First-principles data

Q: What does r2SCAN+D4 give for P4S3 in Pnma?
A: The highest vibration at Γ, without the longitudinal shift is 490 cm⁻¹, the share of the strongest infrared line in the strength of all is 18 %, the strength of the strongest infrared line is 43 km/mol per formula unit and the strength per volume of all the infrared lines is 1.35 km/mol per Å³.

Q: What does r2SCAN+rVV10 give for orthorhombic BeHCl in Immm?
A: The highest vibration at Γ, without the longitudinal shift is 1767 cm⁻¹, the strongest Raman line between 120 and 400 cm⁻¹ is 326 cm⁻¹, the scattering efficiency of the strongest Raman line between 120 and 400 cm⁻¹ is 49.1 10⁻⁹ per cm and steradian, the share of the strongest Raman line between 120 and 400 cm⁻¹ in the spectrum's area is 16 % and the scattering efficiency of all the Raman lines between 120 and 400 cm⁻¹, longitudinal ones aside is 59.2 10⁻⁹ per cm and steradian.

Q: What does r2SCAN give for orthorhombic Sc₂AlB₆ in Pbam?
A: The highest vibration at Γ, without the longitudinal shift is 967 cm⁻¹, the lowest optical vibration is 163 cm⁻¹ and the root-mean-square frequency of the vibrations is 553 cm⁻¹.

Q: What does r2SCAN give for rhombohedral Tb₄C₂N in R3̄m?
A: The highest vibration at Γ, without the longitudinal shift is 548 cm⁻¹, the lowest optical vibration is 51 cm⁻¹ and the root-mean-square frequency of the vibrations is 274 cm⁻¹.

Task: estimate the r2SCAN result for tetragonal lithium scandium oxide (LiScO₂) in I4₁/amd.
Answer: highest vibration at Γ, without the longitudinal shift 524 cm⁻¹, strongest Raman line between 120 and 400 cm⁻¹ 237 cm⁻¹, scattering efficiency of the strongest Raman line between 120 and 400 cm⁻¹ 41.4 10⁻⁹ per cm and steradian, share of the strongest Raman line between 120 and 400 cm⁻¹ in the spectrum's area 15 % and scattering efficiency of all the Raman lines between 120 and 400 cm⁻¹, longitudinal ones aside 88.0 10⁻⁹ per cm and steradian

Task: estimate the r2SCAN+U result for spinel nickel orthogermanate.
Answer: highest vibration at Γ, without the longitudinal shift 755 cm⁻¹, share of the strongest infrared line in the strength of all 50 %, strength of the strongest infrared line 1980 km/mol per formula unit, strength per volume of all the infrared lines 57.16 km/mol per Å³ and frequency of the strongest infrared line 656 cm⁻¹

Q: What does r2SCAN+U give for orthorhombic Ba₂Cu₃O₅ in Cmmm?
A: The highest vibration at Γ, without the longitudinal shift is 576 cm⁻¹, the share of the strongest infrared line in the strength of all is 25 %, the strength of the strongest infrared line is 1542 km/mol per formula unit and the strength per volume of all the infrared lines is 40.37 km/mol per Å³.

Q: What does r2SCAN give for Ti₂GaC MAX phase?
A: The highest vibration at Γ, without the longitudinal shift is 648 cm⁻¹.

Q: What does r2SCAN+rVV10 give for calcite-type magnesium carbonate?
A: The highest vibration at Γ, without the longitudinal shift is 1460 cm⁻¹, the strongest Raman line between 120 and 400 cm⁻¹ is 344 cm⁻¹, the scattering efficiency of the strongest Raman line between 120 and 400 cm⁻¹ is 15.3 10⁻⁹ per cm and steradian, the share of the strongest Raman line between 120 and 400 cm⁻¹ in the spectrum's area is 23 % and the scattering efficiency of all the Raman lines between 120 and 400 cm⁻¹, longitudinal ones aside is 17.1 10⁻⁹ per cm and steradian.
In the lab, it shows a highest zone-centre phonon of 1446 cm⁻¹ (single crystal, Raman).

Q: What does r2SCAN give for cation-ordered rock salt trilithium niobate?
A: The highest vibration at Γ, without the longitudinal shift is 828 cm⁻¹, the strongest Raman line between 700 and 1400 cm⁻¹ is 828 cm⁻¹, the scattering efficiency of the strongest Raman line between 700 and 1400 cm⁻¹ is 242.4 10⁻⁹ per cm and steradian, the share of the strongest Raman line between 700 and 1400 cm⁻¹ in the spectrum's area is 36 % and the scattering efficiency of all the Raman lines between 700 and 1400 cm⁻¹, longitudinal ones aside is 321.8 10⁻⁹ per cm and steradian.

Task: estimate the r2SCAN+U+rVV10 result for MnCr2O4 in Fd-3m.
Answer: highest vibration at Γ, without the longitudinal shift 689 cm⁻¹, share of the strongest infrared line in the strength of all 62 %, strength of the strongest infrared line 2938 km/mol per formula unit, strength per volume of all the infrared lines 63.01 km/mol per Å³ and frequency of the strongest infrared line 464 cm⁻¹

Q: What does r2SCAN give for orthorhombic gadolinium scandium oxide?
A: The highest vibration at Γ, without the longitudinal shift is 663 cm⁻¹, the share of the strongest infrared line in the strength of all is 13 %, the strength of the strongest infrared line is 687 km/mol per formula unit and the strength per volume of all the infrared lines is 84.47 km/mol per Å³.
In the lab, it shows a highest zone-centre phonon of 669 cm⁻¹ (single crystal, polarized Raman scattering at room temperature).